First-principles data

| Crystal | Symmetry | Case | Method | Remark | Result | measured |
|---|---|---|---|---|---|---|
| Ga₂InSb₃ (gallium indium antimonide) | #156 | - | DFT-r2SCAN | - | formation energy from the elements -0.2 eV per atom | - |
| beta-PbO₂ | #136 | - | DFT-PBEsol | - | lattice constant a 4.999 Å; lattice parameter c 3.416 Å; mass density 9.307 g cm⁻³; mean distance to the closest neighbouring atom 2.174 Å | a = 4.958, c = 3.388 Å (diffraction), density = 9.37 g/cm³ (tetragonal) |
| K₅Sr₂Sb₃ (potassium strontium antimonide) | #139 | - | DFT (LDA) | - | formation energy from the elements -0.7 eV per atom | - |
| gamma-InSe | R3m | - | r2SCAN+rVV10 | - | cell volume per atom 29 Å³/atom | - |
| Si2CGe | R3m | -0.5% biaxial strain in the (0001) plane | DFT (LDA) | - | density of states within about 0.2 eV of the Fermi energy 0.198 states/eV per atom | - |
| half-Heusler MgAuSn | - | - | DFT-PBEsol | - | density of states within about 0.2 eV of the Fermi energy 0.338 states/eV per atom; average Fermi velocity 10.13 10⁵ m/s; polycrystalline shear modulus in the Voigt-Reuss-Hill approximation 30.64 GPa; Young's modulus (Voigt–Reuss–Hill average) 81.31 GPa; C11 111.8 GPa; C12 61.53 GPa | - |
| rock salt GaAs | #225 | - | GFN1-xTB (tight binding) | - | polycrystalline shear modulus in the Voigt-Reuss-Hill approximation 20.75 GPa; Young's modulus (Voigt–Reuss–Hill average) 56.51 GPa; energy relative to wurtzite 209.0 meV/atom; Poisson's ratio (Voigt–Reuss–Hill average) 0.362; polycrystalline P-wave velocity 3.956 km s⁻¹; isotropic aggregate VS 1.842 km s⁻¹ | GaAs (F-43m): shear modulus = 48.7 GPa, Young's modulus = 119 GPa (single crystal), Poisson's ratio = 0.244 (isotropic average of measured elastic constants), longitudinal speed of sound = 5.24 km/s, transverse speed of sound = 3.35 km/s (single crystal, 300 K, piezoelectrically active shear mode) |
| TaW2N3 | P-62c | - | DFT-PBEsol | - | calculated VBM–CBM gap 0.0 eV | - |
| HfMoSi (hafnium molybdenum silicide) | #62 | - | DFT-PBE | - | lattice constant a 6.958 Å; lattice constant b 3.504 Å; lattice parameter c 8.205 Å; mass density 10.04 g cm⁻³; mean distance to the closest neighbouring atom 2.591 Å | - |
| Hf₃Nb₃C₅ (hafnium niobium carbide) | #8 | -3% (100) biaxial strain, out-of-plane dimension fixed | DFT-PBE | - | density of states within about 0.4 eV of the Fermi energy 0.280 states/eV per atom; strain energy 41.68 meV/atom; avg. in-plane stress (+ = tension) -18.42 GPa | - |
| ordered Ge₀.₅Si₀.₅O₂ | #173 | under an applied pressure of 12 GPa | DFT-PBE | - | lattice constant a 4.725 Å; lattice parameter c 8.770 Å; mass density 3.226 g cm⁻³; mean distance to the closest neighbouring atom 1.619 Å | - |
| FeNiSiO₄ | #62 | - | DFT-r2SCAN | - | highest spin moment of any atom 3.650 Bohr magnetons | - |
| PbGe (lead germanide) | #216 | under an applied pressure of 4.5 GPa | DFT-PBEsol | - | cell volume per atom 30 Å³/atom | - |
| BaF₂ (barium fluoride) | #225 | constrained to the SrF₂ lattice | PW91 | - | one-third of the trace of the high-frequency dielectric tensor 2.526; long-wavelength index of refraction (isotropic average) 1.589; linear birefringence (e-ray index minus o-ray index) 0.000 | unstrained BaF2 (fluorite, Fm-3m): electronic permittivity = 2.15 (298 K), refractive index = 1.4626 (at 2576.6 nm, refractive index measurement quoted from the literature) |
| GeSi2N4 | Cc | -0.8% uniaxial strain along [100] | HSE06@PBE | - | calculated minimum vertical band gap 4.861 eV | - |
| GaInN2 | P3m1 | - | GW (G0W0@PBE) | - | calculated VBM–CBM gap 0.9 eV | In0.5Ga0.5N (alloy, wurtzite, P63mc): band gap = 1.75 eV (film, 295 K, optical absorption) |
| TlGaPAs | #25 | - | DFT-HSE06 | doubtful: the step to a band edge, which was taken from another method's bands, may not hold here | calculated VBM–CBM gap 0.0 eV | - |
| Zr₃Sn₃N₈ (zirconium tin nitride) | #146 | - | DFT-PBE | - | cell volume per atom 16 Å³/atom | - |
| ZnTlGaO₄ (zinc thallium gallium oxide) | #160 | +2% axial strain in the [112̄0] direction | HSE03 | - | calculated minimum vertical band gap 1.514 eV | - |
| ordered W₀.₆Mo₀.₄Si₂ | #12 | +3% axial strain in the [010] direction | DFT-PBEsol | - | cell volume per atom 14 Å³/atom | - |
| TaNbW₂Se₈ (tantalum niobium tungsten selenide) | #6 | - | DFT-PBE | doubtful: it includes the strain energy of another functional's geometry | formation energy from the elements -0.4 eV per atom | - |
| ZrCo₆Ge₃Si₃ | #187 | -0.8% axial strain in the [11̄00] direction | AM05 | - | density of states within about 0.4 eV of the Fermi energy 0.697 states/eV per atom | - |
| Ni-Cu-Al compound NiCuAl₂ | #123 | +3.6% (001) biaxial strain | DFT-PBEsol | doubtful | avg. in-plane stress (+ = tension) 4.827 GPa | - |
| PbHfO₃ (lead hafnium oxide) | #87 | - | DFT-r2SCAN | - | hole effective mass mh* harmonically averaged over directions 1.174 m_0 | - |